Calculated properties

formula & space group & system & measured & theory & remark & result \\
\hline
ScAg & - & film with its surfaces parallel to the (110) planes, thickness ~7 Å, Zn replacing the outermost Sc atoms & - & PBEsol & - & mean nearest-neighbour distance 2.732 Å; separation of the outermost nuclei along the surface normal 4.491 Å; nearest-neighbour separation between a substitutional atom and the host film 2.653 Å \\
3R-WS$_{2}$ & R3m, rhombohedral & 2D sheet, 2-layer stack & WS2 (R3m): optical gap 1.95 eV (film, 1 layer, 295 K, micro-photoluminescence peak) & LDA+SOC & - & calculated band gap E$_{g}$ 1.28 eV \\
Al4As3Sb & Amm2 & Ge substituting for Sb, 25% Ge & - & PBE & - & lattice parameter a 4.070 Å; unit cell dimension b 8.290 Å; lattice parameter c 11.76 Å; average distance from the dopant site to its 4 nearest neighbors 2.473 Å; volume change per atom -1.382 % \\
HfNbC2 & R-3m & - & - & PBEsol & doubtful: it includes the strain energy of another functional's geometry & heat of formation -0.84 eV per atom \\
orthorhombic ordered Hf$_{0.25}$Ti$_{1.75}$N & Amm2, orthorhombic & C$_\text{N}$ (site 1 of 3), 1 of 8 replaced & - & PBEsol & - & N(E) within ~0.4 eV of E$_{F}$ 0.510 states/eV per atom \\
cubic Mo & Im$\bar{3}$m, cubic & (110)-oriented surface, slab thickness = 19.9 Å & bulk Mo (Im-3m): band gap 0 eV (a metal, no gap) & r²SCAN+D3(BJ)-ATM & - & calculated band gap E$_{g}$ 0.00 eV \\
rock salt BaTe & - & (110)-oriented surface, slab thickness = 14.8 Å & - & PBEsol & - & surface energy γ 0.56 J/m^2 \\
SnCuO2 & P4/nmm & (100) surface, 3.8 Å film & - & revPBE+D3(BJ) & doubtful: it includes the strain energy of another functional's geometry & surface energy γ 0.64 J/m^2 \\
NbSb5O6 & I4/mmm & - & - & PBE & - & N(E) within ~0.4 eV of E$_{F}$ 0.244 states/eV per atom \\
rhombohedral KBe$_{2}$BO$_{3}$F$_{2}$ & R32, rhombohedral & neutral Li$_\text{i}$, 36 atoms/cell & undoped KBe2BO3F2 (R32): optical gap 8.43 eV (UV absorption edge) & PBEsol & - & calculated largest E$_{g}$ near the Fermi energy 5.938 eV; calculated highest occupied to lowest unoccupied eigenvalue gap 0.000 eV \\
cubic ordered CsBr$_{0.75}$Cl$_{0.25}$ & Im$\bar{3}$m, cubic & - & - & PET-OMat-S (machine-learned potential) & - & polycrystalline transverse sound velocity 1.282 km/s; θ$_{D}$^el 123.1 K \\
GaAl4P4As & R3m & (11-20) surface, 5.8 Å film & - & PBEsol & - & calculated lowest direct bandgap 0.365 eV \\
monoclinic ordered Cd$_{0.25}$Mg$_{0.25}$Zn$_{0.5}$S$_{0.75}$Se$_{0.25}$ & Cm, monoclinic & - & - & PET-OMAD-S (machine-learned potential) & - & heat of formation -0.87 eV per atom \\
ZrTiO4 & Pmc21 & (110) surface, 10.8 Å film & bulk ZrTiO4 (alloy, Pbcn): band gap 3.65 eV (diffuse reflectance at room temperature) & RPBE & - & calculated lowest direct bandgap 2.983 eV \\
monoclinic CuP$_{2}$ & P2$_{1}$/c, monoclinic & (001)-oriented surface, slab thickness = 13.9 Å & bulk CuP2 (P21/c): band gap 1.55 eV (optical absorption edge at room temperature) & PBE+D3(BJ) & - & calculated band gap E$_{g}$ 0.17 eV \\
orthorhombic ordered Zr$_{0.5}$Ti$_{0.5}$Si & Pmn2$_{1}$, orthorhombic & (100)-oriented surface, slab thickness = 7.4 Å & - & PBEsol & - & vacuum work function 3.78 eV \\